Calculated properties

- rhombohedral Bi (No. 166): LDA volume 33.4 Å³ per atom [lab value: volume 35.07 Å³/atom (78 K, diffraction)]
- V5Pd2 (I4/mmm): PBEsol density of states within about 0.2 eV of the Fermi level 1.000 states/eV per atom
- ReTiS4 (No. 164), under 2 GPa: LDA net moment 0.03 μB per atom
- Cd4GeSiO8 (No. 10), in the Cd4SnSiO8 lattice: GW (G₀W₀@r2SCAN) calculated band gap 1.69 eV
- ZnCdPb2O2S2 (No. 156): r2SCAN+rVV10 elastic constant C33 101.5 GPa, elastic constant C44 23.94 GPa, Poisson's ratio (Hill average) 0.348
- Pb2Se3 (R-3c), +1% biaxial strain in the (0001) plane: TPSS density of states within about 0.2 eV of the Fermi level 0.843 states/eV per atom
- Ni4Hf3 (No. 139), in the Ti3Ni4 lattice: r2SCAN+rVV10 density of states within about 0.2 eV of the Fermi level 0.648 states/eV per atom
- ordered Ba0.8Sr0.2Te (No. 166): B1WC calculated smallest direct gap 2.905 eV
- LiLa2FeO6 (R-3), +1.5% uniaxial strain along [0001]: PBEsol (remark: not the ground state; doubtful) hole mass (harmonic mean over directions) 1.361 m_e
- Hg5MgS6 (No. 21): BEEF-vdW (remark: doubtful: the gap is so narrow that the bands may be crossed or inverted) calculated smallest direct gap 0.144 eV
- PtSrAs2 (No. 63): PBEsol density 8.310 g/cm³, mean distance to the nearest neighbour 2.679 Å, lattice constant a 4.444 Å, lattice constant b 16.69 Å, lattice constant c 4.662 Å, mean distance from the Sr site to its 15 nearest neighbours 3.390 Å
- ZrZnF6 (No. 163), in the ZnTiF6 lattice: HSE06 calculated band gap 8.34 eV